First-principles data

At the HSE06@PBE level, the (10-10) facet of low quartz (silicon dioxide) (11.4 Å thick) shows an electron affinity of 4.23 eV. Experiment gives SiO2 (phase not stated) an electron affinity of 0.9 eV. According to PBEsol, Li3N (trilithium nitride) (space group No. 191) has an energy of formation of -0.43 eV/atom. Experiment gives it a formation enthalpy of -164 kJ/mol, or -0.425 eV/atom. According to PBE, the (010) surface of alpha-V2O5 (space group Pmmn) (5.8 Å film) has a calculated smallest direct gap of 1.885 eV. In the lab, bulk V2O5 (Pmmn) shows a smallest direct gap of 2.3 eV (powder, diffuse reflectance). According to r2SCAN, WMoN2 (11-20) (space group No. 156) (4.4 Å thick) has a surface energy of 1.41 J/m2.